{"compound": "manganese boride (Mn3B4)", "space_group": "Immm", "method": "r²SCAN", "bulk elastic modulus [GPa]": 242}
{"compound": "TiTa(PO4)3", "space_group": "R-3", "system": "(01-12) surface plane", "method": "r²SCAN", "E_surf [J m⁻²]": 0.85}
{"compound": "Na6Ga3Al3Te4O24", "space_group": "I-43d", "method": "r²SCAN", "net magnetic moment μ [Bohr magnetons per atom]": 0.00}
{"compound": "CuIn2(AsF6)F8", "space_group": "P-1", "method": "HSE06+D3", "largest atom-resolved magnetic moment [μ_B]": 1.28, "μ0M [T]": 0.00, "E(lowest non-FM order) − E(FM) [meV per magnetic atom]": -135}
{"compound": "Cu3AsS4", "space_group": "I-42m", "method": "r2SCANh", "computed band-gap energy [eV]": 0.80, "measured": "band gap 1.2 eV"}
{"compound": "CeThO4", "space_group": "R-3m", "method": "r2SCAN+rVV10", "volume per atom [Å³/atom]": 13.9}
{"compound": "cobalt aluminum oxide (Co3Al2O8)", "space_group": "R-3m", "method": "r²SCAN", "enthalpy of formation [eV per atom]": -1.90}
{"compound": "Ca2Si3O8", "space_group": "P2_1/c", "method": "HSE", "enthalpy of formation [eV per atom]": -3.06}
{"compound": "Sr3Ir intermetallic", "space_group": "Cmcm", "system": "(010) surface plane", "method": "RPBE", "RPBE-calculated carbon adsorption energy ΔE_C* [eV]": 2.60, "adsorption energy of CH3 calculated with the RPBE functional [eV]": 0.62, "RPBE adsorption energy difference ΔE_C − ΔE_CH3 [eV]": 1.98}
{"compound": "LuBi(BO3)2", "space_group": "R-3", "method": "HSE", "computed band-gap energy [eV]": 5.24}
{"compound": "Ca2AlTaO6", "space_group": "R3", "system": "interstitial Cu", "method": "r2SCAN, against HSE06's band edges", "donor ionization energy ΔED from the conduction band edge [eV]": 1.15, "distance of the deepest charge transition level from the closer band edge [eV]": 2.59, "EA − EV [eV]": 4.96}
{"compound": "calcium hafnium nitride (CaHfN2)", "space_group": "I4_1/amd", "method": "r²SCAN", "computed direct band gap [eV]": 0.50}
{"compound": "Cs2SnS3", "space_group": "Cmcm", "method": "r²SCAN", "net magnetic moment μ [Bohr magnetons per atom]": 0.00}
{"compound": "cubic Laves phase YCo2", "space_group": "Fd-3m", "system": "(311) surface", "method": "r²SCAN", "E_surf [J m⁻²]": 1.48}
{"compound": "pyrochlore gadolinium titanate", "method": "r²SCAN", "mean specific surface energy of the Wulff polyhedron [J m⁻²]": 1.17, "flatness of the minimum-surface-energy crystal shape": 1, "elongation of the equilibrium crystal habit": 1, "equilibrium morphology sphericity": 0.93, "formation energy of a 5-nanometer particle [eV per atom]": -3.477}
{"compound": "CdZnSi2As4", "space_group": "I-42m", "method": "HSEsol", "computed direct band gap [eV]": 0.60, "computed fundamental gap including spin–orbit effects [eV]": 0.49, "mass density [g/cm^3]": 4.99, "energy relative to competing phases [meV/atom]": 79}
{"compound": "Cs3Li2GeAsP2", "space_group": "Cmcm", "method": "G0W0 from r2SCAN", "one-shot GW band gap [eV]": 2.00}
{"compound": "Ta3WN4", "space_group": "P-6m2", "system": "(40-41) surface", "method": "GGA-PBEsol", "E_surf [J m⁻²]": 2.70}
{"compound": "InTaF6", "space_group": "P2/c", "method": "r²SCAN", "mass density [g/cm^3]": 5.01, "energy relative to competing phases [meV/atom]": -66, "E_coh [eV per atom]": 5.09}
{"compound": "Cs2MgGeTe2Se2", "space_group": "P-42_1m", "method": "HSEsol", "net magnetic moment μ [Bohr magnetons per atom]": 0.00}
{"compound": "nickel vanadium molybdenum oxide (Ni2V4MoO15)", "space_group": "P-1", "system": "(001) surface plane", "method": "r2SCAN+rVV10", "electron affinity (semilocal DFT) [eV]": 6.13, "ionization energy (IE) calculated with a semilocal XC functional [eV]": 7.80}
{"compound": "magnesium indium niobium nitride (Mg2InNbN4)", "space_group": "I-42m", "system": "(112) surface plane", "method": "r2SCAN+rVV10", "remark": "may be polar", "E_surf [J m⁻²]": 2.16}
{"compound": "CuHg2GaS4", "space_group": "I-4", "method": "HSE", "net magnetic moment μ [Bohr magnetons per atom]": 0.00}
{"compound": "Ta7Ni18Pd3 intermetallic", "space_group": "P2_1/m", "method": "r²SCAN", "mass density [g/cm^3]": 12.51, "energy relative to competing phases [meV/atom]": 35, "E_coh [eV per atom]": 5.75, "DOS(EF) [per eV per atom]": 0.35}